First-principles data

crystal  symmetry  system  theory  remark  cell volume per atom [Å3/atom]  experiment
In3PAs2  #36  -  GFN1-xTB (tight binding)  -  27  -
MoSn2  P6222  -  PET-OMAD-S (machine-learned potential)  -  19  -
NbV2TiO8  #6  -  PBEsol  -  17  -
PdCo2  C2/m  -  PBE  -  13  -
HfZrO4  I41/a  -  PBE  -  11  -
AlSiGeNbO8  I-4m2  -  r2SCAN  -  10  -
Co2ReSi7  #63  -  PBE  -  14  -
SnSi2  #74  at 3 GPa  GFN1-xTB (tight binding)  -  24  -
CuAgLiTe2  #12  -  PBEsol  -  25  -
ZnHgS2  #160  -  Stillinger-Weber (force field)  -  22  -
LiNaSb2F12  #166  +0.8% biaxial strain in the (10-10) plane  RPBE  -  19  -
ferroelectric lithium tantalate  #161  -1.5% uniaxial strain along [11-20]  PET-MAD-S 1.6+D3(BJ) (machine-learned potential)  -  10  unstrained LiTaO3 (R3c): volume = 10.57 Å³/atom (293 K, diffraction)
boron antimonide  #221  -  CHGNet 0.3.0 (machine-learned potential)  -  16  -
MoOS  P4/nmm  -  r2SCAN  doubtful: it relaxed to a cell whose proportions differ from the given one's by over 8%  14  -
Cd6HfCa  #123  +0.8% uniaxial strain along [100]  PET-OMat-S (machine-learned potential)  -  23  -
AlGaIn4As6  #8  -  r2SCAN  -  26  -